HgCN2 (space group P21/c) (-1.2% uniaxial strain along [001]) was studied in DD-RSH-CAM, where its calculated band gap equals 3.98 eV.
BaGeF₆ (space group Fm3̄m, No. 225) was studied in PBEsol, where its calculated band gap equals 6.40 eV.
Within HSE06, AuCuAl₂Te₄ (space group I4̄2m, No. 121) is found to have a calculated band gap of 1.27 eV.
Mg₄Zn₂S₄TeSe (space group Cm, No. 8) (+4.5% shear, axes [001] and [010]) was studied in HSE06, where its calculated band gap equals 3.44 eV.
CsRbCaBr4 (space group I4mm) was studied in HSE06, where its calculated band gap equals 5.39 eV.
Within TM, Y₃Cu₂PdIn₃ (space group P6̄2m, No. 189) is found to have a calculated band gap of 0.00 eV.
Ca2Cu3 (space group P-3m1) was studied in WC, where its calculated band gap equals 0.00 eV.
K2NiF4-type Rb₂MgF₄ (space group I4/mmm, No. 139) (+2% uniaxial strain parallel to [100]) was studied in DD-PBE0 (remark: doubtful: the differences between the cells may be largely numerical noise or rounding), where its calculated band gap equals 11.94 eV.
Ca₄OS₃ (space group Pmn2₁, No. 31) (+2.4% shear, axes [100] and [010]) was studied in PBE0, where its calculated band gap equals 4.58 eV.
Within LAK, InAl₃As₂Sb₂ (space group Cm, No. 8) is found to have a calculated band gap of 1.22 eV.
Within Hartree-Fock, Ca₂SrBr₆ (space group P6̄2m, No. 189) is found to have a calculated band gap of 11.27 eV.
TiNb₂N (space group P4/nmm, No. 129) was studied in HSE06, where its calculated band gap equals 0.00 eV.
PtTe₂ (space group P3̄m1, No. 164) (+0.5% uniaxial strain parallel to [112̄0]) was studied in HSE12+SOC, where its calculated band gap equals 0.00 eV. In experiments on PtTe2 (layered 1T, P-3m1), the band gap is 0.5 eV (monolayer, scanning tunneling spectroscopy).
Within HSE06, Sr3PBr3 (space group Pm-3m) is found to have a calculated band gap of 2.32 eV.
Within DD-r2SCANH, Cs2RbInF6 (space group R-3) is found to have a calculated band gap of 10.94 eV.
NaRhS₂ (space group P3̄m1, No. 164) (-1% uniaxial strain parallel to [112̄0]) was studied in WC, where its calculated band gap equals 0.81 eV.
YB₂C₂ (space group I4/mcm, No. 140) (fixed CaB₂C₂ cell) was studied in HSE06, where its calculated band gap equals 0.00 eV. Experimentally, unstrained YB2C2 (phase not stated) has a band gap of 0 eV (a metal, no gap).
YSBr (space group Pmmn) was studied in HSE06, where its calculated band gap equals 3.86 eV.
Within r2SCAN+rVV10, CsNaK2I4 (space group P2/m) is found to have a calculated band gap of 4.15 eV.
Ni₃Sn₄ (space group C2/m, No. 12) (+3.6% shear, axes [010] and [100]) was studied in HSE06, where its calculated band gap equals 0.00 eV. When unstrained Ni3Sn4 (C2/m) is measured, the band gap is 0 eV (metallic, no gap).
Within HSE06, MnOsSi₄ (space group P4/mmm, No. 123) is found to have a calculated band gap of 0.00 eV.
ZrIn3 (space group I4/mmm) (+1.2% biaxial strain in the (001) plane) was studied in HSE06, where its calculated band gap equals 0.00 eV.
NiAs-type MgSe was studied in HSE06, where its calculated band gap equals 3.36 eV. In experiments on MgSe (zinc blende, F-43m), the band gap is 4.05 eV (300 K).
ZnGeTe₂ (space group R3m, No. 160) was studied in HSE06, where its calculated band gap equals 1.50 eV.